Calculated properties

hexagonal InGe2Br4F3 in P-6m2 / rev-vdW-DF2 / mean atomic volume 25.8 Å^3/atom
fluorite-type rhodium dihydride / r2SCAN meta-GGA / mean atomic volume 6.8 Å^3/atom
Y2MgRuCl in P4/nmm / r2SCAN+rVV10 / mean atomic volume 22.8 Å^3/atom
monoclinic K2TiS3 in C2/c / r2SCAN+rVV10 / mean atomic volume 25.9 Å^3/atom
hexagonal elpasolite Cs2NaAlF6 in R-3m / r2SCAN+rVV10 / mean atomic volume 15.9 Å^3/atom [lab value: volume 16.46 Å³/atom (diffraction)]
hexagonal NaAgCo2O4 in P-6m2 / r2SCAN+U / mean atomic volume 10.1 Å^3/atom
orthorhombic Cs3PSe4 in Pnma / r2SCAN+rVV10 / mean atomic volume 36.6 Å^3/atom
rock-salt gallium nitride / r2SCAN+rVV10 / mean atomic volume 9.3 Å^3/atom [lab value: GaN (P63mc): volume 11.52 Å³/atom (diffraction)]
tetragonal LaCo2B2C in I4/mmm / r2SCAN meta-GGA / mean atomic volume 11.7 Å^3/atom
monoclinic Nb5As2I8 in C2/m / r2SCAN+rVV10 / mean atomic volume 31.5 Å^3/atom
LiCdSb in F-43m / GGA-PBEsol / mean atomic volume 24.2 Å^3/atom
tetragonal AgCuGa2Se4 in I-4 / HSE06 hybrid DFT / mean atomic volume 23.6 Å^3/atom
monoclinic Y4CI5 in C2/m / r2SCAN+rVV10 / mean atomic volume 30.5 Å^3/atom
tetragonal Sc2Cu2In in P4/mbm / r2SCAN meta-GGA / mean atomic volume 17.9 Å^3/atom
tetragonal Li2BaSnSe4 in I-42m / r2SCAN+rVV10 / mean atomic volume 26.9 Å^3/atom
cubic Ti4Re3Al in Im-3m / r2SCAN meta-GGA / mean atomic volume 15.1 Å^3/atom
rhombohedral LiCaLaIr3 in R3m / GGA-PBEsol / mean atomic volume 17.8 Å^3/atom
orthorhombic ErSc3O6 in Ibca / r2SCAN meta-GGA / mean atomic volume 12.5 Å^3/atom
monoclinic CsRbCoH5 in P2_1/m / r2SCAN meta-GGA / mean atomic volume 17.1 Å^3/atom
trigonal BaAu2H4 in P-3m1 / r2SCAN meta-GGA / mean atomic volume 15.2 Å^3/atom
tetragonal potassium azide in P4/mmm / r2SCAN meta-GGA / mean atomic volume 17.2 Å^3/atom [lab value: KN3 (I4/mcm): volume 16.62 Å³/atom (diffraction)]
tetragonal Li3ClF2 in I4/mmm / r2SCAN meta-GGA / mean atomic volume 11.4 Å^3/atom
triclinic BaSiB2O6 in P1 / r2SCAN meta-GGA / mean atomic volume 11.0 Å^3/atom
cubic ordered Rb0.5K0.5Sn2 in F-43m / r2SCAN meta-GGA / mean atomic volume 31.8 Å^3/atom
cubic Mg2RhPd in Fm-3m / r2SCAN meta-GGA / mean atomic volume 15.2 Å^3/atom
KBiTi2O6 in P4mm / GGA-PBEsol / mean atomic volume 12.4 Å^3/atom
monoclinic titanium dioxide in P2/m / r2SCAN meta-GGA / mean atomic volume 10.9 Å^3/atom [lab value: TiO2 (P42/mnm): volume 10.41 Å³/atom (diffraction)]
tetragonal calcium hydride fluoride in P4/nmm / r2SCAN meta-GGA / mean atomic volume 13.4 Å^3/atom
stannite Ag2CdGeSe4 in I-42m / r2SCAN+rVV10 / mean atomic volume 26.0 Å^3/atom
tetragonal CdZn12 in I4/mmm / r2SCAN meta-GGA / mean atomic volume 15.3 Å^3/atom
orthorhombic dithallium tritelluride in Pnma / r2SCAN meta-GGA / mean atomic volume 36.4 Å^3/atom [lab value: Tl2Te3 (Cc): volume 32.91 Å³/atom (diffraction)]
orthorhombic zinc tetrafluoroberyllate in Cmcm / r2SCAN meta-GGA / mean atomic volume 10.9 Å^3/atom